## rubidium (Rb) [Fddd, #70]
HSE06 results
mean density of states in a window of roughly ±0.2 eV centred on EF: 0.836 states/eV per atom
Fermi velocity averaged over the Fermi surface: 6.968 10⁵ m/s

## CsRbV₂N₄ [F-43m, #216]
r²SCAN results
remark: without LO-TO splitting
highest phonon wavenumber at q = 0 (without LO–TO splitting): 1061 cm-1

## LiLuPtSn [F-43m, #216]
LDA results
orientationally averaged effective hole mass (harmonic average): 0.257 mₑ
Hill shear modulus: 63.70 GPa
VRH-averaged elastic modulus E: 162.4 GPa
elastic constant C11: 170.8 GPa
elastic constant C12: 94.83 GPa

## TiNbV4 [F-43m]
PBEsol results
K0: 179 GPa

## WCu₄Al₃ [P4/mmm, #123]
EAM (force field) results
elastic constant C44: 57.17 GPa
νH: 0.367
polycrystalline longitudinal sound velocity: 4.495 km s⁻¹
transverse elastic wave velocity in the polycrystal: 2.059 km s⁻¹
Debye temperature ΘD from the average sound velocity: 284.4 K

## Sc₆PtAl₂ [P-62m, #189], cell parameters taken from Hf₆PtAl₂
PBEsol results
mean density of states in a window of roughly ±0.2 eV centred on EF: 1.424 states/eV per atom

## CaMgGe [F-43m, #216], cell parameters taken from CaMgSi
DD-r2SCANH results
calculated minimum vertical band gap: 1.785 eV

## skippenite (Bi₂Se₂Te), shear strain of +2.4% between the [1-100] and [11-20] directions
r2SCAN+D3(BJ) results
calculated VBM–CBM gap: 0.97 eV
experimental value: unstrained Bi2Se2Te (alloy, R-3m): band gap = 0.25 eV (ARPES at 10-80 K)

## In₄GaP₅ [I-4, #82], -1.5% strain applied along the [100] axis
PBEsol results
remark: without LO-TO splitting
highest phonon wavenumber at q = 0 (without LO–TO splitting): 354 cm-1

## CsRbCaBr4 [I4mm], on the lattice of CsRbCaCl4
PBEsol results
remark: without LO-TO splitting
highest phonon wavenumber at q = 0 (without LO–TO splitting): 310 cm-1

## ScIn₂S₄Br [C2/m, #12]
HSE06 results
remark: without LO-TO splitting
highest phonon wavenumber at q = 0 (without LO–TO splitting): 321 cm-1

## GaAl₂N₃ [Imm2, #44]
HSE06 results
calculated VBM–CBM gap: 4.51 eV
experimental value: GaAl2N3 (alloy, P63mc): band gap = 4.87 eV (film, optical transmittance and reflectance)

## V3In [Pm-3n]
PBEsol results
lowest zone-center optical phonon frequency (negative if imaginary): 76.17 cm-1

## NiSn [P2₁3, #198]
PBEsol+DMFT results
calculated VBM–CBM gap: 0.00 eV

## VMo [Pm-3m, #221]
HSE12s results
mean density of states in a window of roughly ±0.2 eV centred on EF: 0.524 states/eV per atom
Fermi velocity averaged over the Fermi surface: 8.338 10⁵ m/s

## TiHf₂Nb₃C₃ [R3, #146], cell parameters taken from TiTa₂Nb₃C₃
HSE06 results
mean density of states in a window of roughly ±0.2 eV centred on EF: 0.716 states/eV per atom